formula  symmetry  method  B_0 [GPa]  experiment
AsNi2PS2  P21  PET-OMat-S (machine-learned potential)  106  -
Al3GaIn8P12  P1  PET-OMAD-S (machine-learned potential)  70  -
Cu2NiPt  C2/m  EAM (force field)  179  -
GaRu3  P63/mmc  MACE-MPA-0 (machine-learned potential)  248  -
ScZnAlO4  R3m  PBEsol  168  -
Ba2SnPbS4  P21  PET-OMat-S (machine-learned potential)  25  -
zinc-blende GaP  F-43m  LDA  90  bulk modulus = 88.7 GPa
Ce3O8Zr  Pm-3m  PBE  188  -
BiNaO6SnTi  R3  MACE-MPA-0 (machine-learned potential)  124  -
ordered W0.5Mo0.5O3  P21/m  rev-vdW-DF2  60  -
Hf2S3Se3Zr  Cm  PET-OMAD-S+D3(BJ) (machine-learned potential)  44  -
AlAg  P4/mmm  EAM (force field)  105  -
MoNb2S8Ti  Pm  PET-MAD-S 1.6 (machine-learned potential)  76  -
Ga2AlInS6  R3  PBEsol  92  -
ordered GaSb0.25As0.75  P-43m  MACE-MPA-0 (machine-learned potential)  54  -
RbKTl4Bi2  R-3m  PET-OMat-S (machine-learned potential)  22  -